Simulation summary

SrCdBiF (P4/nmm), -2% uniaxial strain along [110]
functional: r2SCAN+D3(BJ)-ATM
computed band gap: 0.87 eV

Ni6 Ta1 Tl1 (P4/mmm)
functional: BEEF-vdW
computed band gap: 0.00 eV

As1 Li2 P1 Zn2 (Cm), +2.4% strain along [100], no Poisson relaxation
functional: r2SCANh
computed band gap: 1.82 eV

Cl2 Li1 (P1̄)
functional: hybrid DFT (HSE06)
computed band gap: 4.20 eV

As1 Rh1 Zr1 (F4̄3m)
functional: mBEEF
computed band gap: 1.50 eV

Cu2 K2 S4 Th1 (C2/m), P = 6 GPa
functional: HISS
computed band gap: 2.12 eV
measured: Cu2 K2 S4 Th1 (C2/m) at ambient pressure: optical gap = 2.17 eV (at an unstated temperature, by optical spectroscopy)

In1 P1 S3 Se1 (P1)
functional: hybrid DFT (HSE06)
computed band gap: 3.17 eV

NbW2Mo9 (Immm), +1.5% biaxial strain in the (010) plane, other dimensions held
functional: HISS
computed band gap: 0.00 eV

Cd1 Mg1 Te2 (P4̄m2), +1.2% biaxial strain parallel to (001)
functional: evGW0@r2SCAN
computed band gap: 2.73 eV

Hf1 Pt3 S8 (P3̄m1)
functional: r2SCAN+D3(BJ)
computed band gap: 0.59 eV

beta-CuCNS (R3m)
functional: DFT-PBEsol
computed band gap: 2.11 eV
measured: optical gap = 3.6 eV (β, p-type, absorption edge at 345 nm, diffuse reflectance)

YVO4 (I41/amd)
functional: DD-r2SCANH
computed band gap: 5.56 eV
measured: band gap = 3.78 eV (optical absorption)

Ca1 O2 (Cmcm)
functional: DFT-PBEsol
computed band gap: 2.31 eV

Mg3 O4 Zn1 (Pmm2), -1.5% biaxial strain parallel to (001)
functional: mBJ
computed band gap: 3.83 eV

Ge1 Mg2 Sn1 (I4/mmm)
functional: HISS+SOC
computed band gap: 0.00 eV

Hf1 Mo1 Se2 Te2 (P3m1)
functional: r2SCAN+rVV10
computed band gap: 0.00 eV